tetragonal Mg3GeSe4 (P4/nmm) was studied in r²SCAN+rVV10, where its volume equals 20.8 Å^3/atom. Within r²SCAN, Cu5NiGa2S8 (Imm2) is found to have a volume of 18.1 Å^3/atom. Within r²SCAN, orthorhombic Bi2In2Na2Sb5As (Pmn21) is found to have a volume of 32.8 Å^3/atom. Within r²SCAN, Pb2Be4O7 (P63mc) is found to have a volume of 9.7 Å^3/atom. monoclinic In2Ti5O12 (indium titanium oxide) (C2/m) was studied in revTPSS, where its volume equals 12.4 Å^3/atom. rhombohedral SbSi3Te6 (R-3) was studied in HSE06+D3, where its volume equals 30.2 Å^3/atom. rhombohedral K4Zn7Sn6Sb10 (potassium zinc tin antimonide) (R3c) was studied in HSEsol, where its volume equals 29.8 Å^3/atom. Within r²SCAN+rVV10, tetragonal MgBe3Te4 (magnesium beryllium telluride) (P-4m2) is found to have a volume of 25.0 Å^3/atom. tetragonal LaZnSi3 (lanthanum zinc silicide) (I4mm) was studied in GGA-PBEsol, where its volume equals 18.4 Å^3/atom. Within GGA-PBEsol, HfTi5GaBiH2 (P4/mmm) is found to have a volume of 14.2 Å^3/atom. cubic Mn4CoPd3 intermetallic (Im-3m) was studied in r²SCAN, where its volume equals 14.3 Å^3/atom. Within r²SCANh, ZnTi2MoO8 (P2/c) is found to have a volume of 10.5 Å^3/atom. Within r²SCAN, cubic Mn2TiGe (manganese titanium germanide) (Fm-3m) is found to have a volume of 14.0 Å^3/atom. Within HSE, orthorhombic Ca3Hf2O7 (calcium hafnium oxide) (Cmc21) is found to have a volume of 13.3 Å^3/atom. Within r²SCAN, Rb2Co2PtTe6 (P-31m) is found to have a volume of 31.0 Å^3/atom. BaTe3 (P-421m) was studied in r²SCAN, where its volume equals 36.2 Å^3/atom. AgInTe2 (I-42d) was studied in HSEsol, where its volume equals 32.8 Å^3/atom. As measured, AgInTe2 (I-42d) has a volume of 33.02 Å³/atom (diffraction). Pb2MgWO6 (Pa-3) was studied in r²SCAN, where its volume equals 12.8 Å^3/atom. As measured, Pb2MgWO6 (Pnma) has a volume of 12.90 Å³/atom (diffraction). Within r²SCAN+D4, trigonal AlSi3Te6 (P312) is found to have a volume of 28.9 Å^3/atom. orthorhombic Bi2Ti2O7 (bismuth titanium oxide) (Ima2) was studied in r²SCAN+rVV10, where its volume equals 12.8 Å^3/atom. monoclinic Na3YBr6 (sodium yttrium bromide) (P21/c) was studied in r²SCAN, where its volume equals 29.6 Å^3/atom. Within r²SCAN+rVV10, Tl2TiO3 (Pnma) is found to have a volume of 18.6 Å^3/atom. Within GGA-PBEsol, VCrGa2 (I4/mmm) is found to have a volume of 13.3 Å^3/atom. Within HSE, cubic Na16In4SnTe12 (sodium indium tin telluride) (I23) is found to have a volume of 31.1 Å^3/atom. Cs2SnGeTe4 (P21/c) was studied in r²SCAN+rVV10, where its volume equals 40.3 Å^3/atom. trigonal Zn3CuLuCaAs4 (P3m1) was studied in r²SCAN, where its volume equals 19.9 Å^3/atom. monoclinic Mg2HgZnSb4 (magnesium mercury zinc antimonide) (P21) was studied in r²SCAN, where its volume equals 27.8 Å^3/atom. orthorhombic NdB2C (Pbam) was studied in r²SCAN, where its volume equals 11.8 Å^3/atom. monoclinic HfNb2S9 (hafnium niobium sulfide) (P21/m) (no spin) was studied in vdW-DF-cx, where its volume equals 18.2 Å^3/atom. monoclinic Ag3LiSi2O6 (P21) was studied in r²SCAN+rVV10, where its volume equals 12.6 Å^3/atom. monoclinic Li2GeO3 (C2/m) was studied in r²SCAN, where its volume equals 8.4 Å^3/atom. As measured, Li2GeO3 (Cmc21) has a volume of 10.66 Å³/atom (diffraction). Within r²SCAN, tetragonal Ag3YOBr3Cl (P4/nmm) is found to have a volume of 22.5 Å^3/atom.